Simulation summary

Calculations on Ta (P6_3/mmc) with r²SCAN yield an average volume per atom of 18.6 Å³ per atom. In experiments on Ta (P-421m), the volume is 18.41 Å³/atom (diffraction). Calculations on HfTiZnGa (I-4m2) with PET-OMAD-S (machine-learned potential) yield an average volume per atom of 16.3 Å³ per atom. Calculations on ordered Ba0.75Ca0.25S (Cmmm) with r²SCAN yield an average volume per atom of 30.6 Å³ per atom. Calculations on Mn6GeSn (Pm-3) with r²SCAN yield an average volume per atom of 16.0 Å³ per atom. With r²SCAN, we obtain for Ni9Nb4Ti2 (Cm) an average volume per atom of 13.1 Å³ per atom. Calculations on V2BiYO8 (I-4m2) with r²SCAN yield an average volume per atom of 13.8 Å³ per atom. With PET-OMat-S (machine-learned potential), we obtain for Sc4Li3AgSe8 (I-4) an average volume per atom of 21.4 Å³ per atom. With r²SCAN, we obtain for ordered In0.5Ga0.5AlBP3 (P1) an average volume per atom of 17.9 Å³ per atom. Calculations on MnKF3 (P2_1/m) with PET-OMat-S (machine-learned potential) (remark: not the ground state) yield an average volume per atom of 15.4 Å³ per atom. When MnKF3 (Pm-3m) is measured, the volume is 14.66 Å³/atom (190 K, diffraction). With MACE-MPA-0 (machine-learned potential), we obtain for Au4NpLaGe4 (Cmmm) an average volume per atom of 20.9 Å³ per atom. With r²SCAN, we obtain for AuAg5Zn6 (Cmmm) an average volume per atom of 15.5 Å³ per atom. With r²SCAN, we obtain for ordered Ga0.6Al0.4As0.4P0.6 (F222) an average volume per atom of 21.3 Å³ per atom. Calculations on ordered Cs0.5K0.5C (Pnma) with r²SCAN yield an average volume per atom of 27.2 Å³ per atom. Calculations on Zn2CuY3Mg3 (P-62m) with GGA-PBEsol yield an average volume per atom of 21.6 Å³ per atom. Calculations on Ni3Ta (Fmmm) with GGA-PBEsol yield an average volume per atom of 11.9 Å³ per atom. Experimentally, Ni3Ta (Pmmn) has a volume of 12.22 Å³/atom (diffraction). Calculations on InBiO3 (Pnma) with r2SCAN+rVV10 yield an average volume per atom of 13.6 Å³ per atom. In experiments on it, the volume is 13.99 Å³/atom (diffraction). Calculations on Nb2CuAl3 (R-3m) with PET-OMat-S (machine-learned potential) yield an average volume per atom of 15.3 Å³ per atom. With GGA-PBEsol, we obtain for Ga4Ni8TaZrSc2 (Imm2) an average volume per atom of 13.8 Å³ per atom. Calculations on Pt3NiV6 (Amm2) with GGA-PBEsol yield an average volume per atom of 13.3 Å³ per atom. Calculations on InCdGaZr5 (Ima2) with r²SCAN yield an average volume per atom of 21.6 Å³ per atom. With MACE-MPA-0 (machine-learned potential), we obtain for FeNb3 (P4/mmm) an average volume per atom of 16.6 Å³ per atom. With r²SCAN, we obtain for AlNiRh (Fmmm) an average volume per atom of 15.0 Å³ per atom. With SevenNet-0 (machine-learned potential), we obtain for ordered SrMg0.5Zn0.5 (R3m) an average volume per atom of 38.7 Å³ per atom. With GGA-PBEsol, we obtain for HfSb2 (I4/mcm) an average volume per atom of 23.1 Å³ per atom. Experiment gives HfSb2 (Pnnm) a volume of 24.00 Å³/atom (diffraction). With r2SCAN+rVV10, we obtain for ZnPd3Ca4 (Pmm2) an average volume per atom of 23.7 Å³ per atom. Calculations on ordered Ba2SiSe0.5S3.5 (P1) with HSE yield an average volume per atom of 27.8 Å³ per atom. Calculations on Zr5C4N (Immm) with PET-OMAD-S (machine-learned potential) yield an average volume per atom of 12.5 Å³ per atom. With r²SCAN, we obtain for CdAs2 (Pna2_1) an average volume per atom of 27.5 Å³ per atom. With HSE, we obtain for PdPt5 (P2/m) an average volume per atom of 15.2 Å³ per atom. With r²SCAN, we obtain for Zn3Ca2Ge (Pmc2_1) an average volume per atom of 20.4 Å³ per atom. With r2SCAN+D4, we obtain for ordered In0.5Ga0.5As0.5P0.5 (P1) an average volume per atom of 25.1 Å³ per atom. Calculations on CrPdPt2 (P4/mmm) with DFT-LDA yield an average volume per atom of 13.9 Å³ per atom.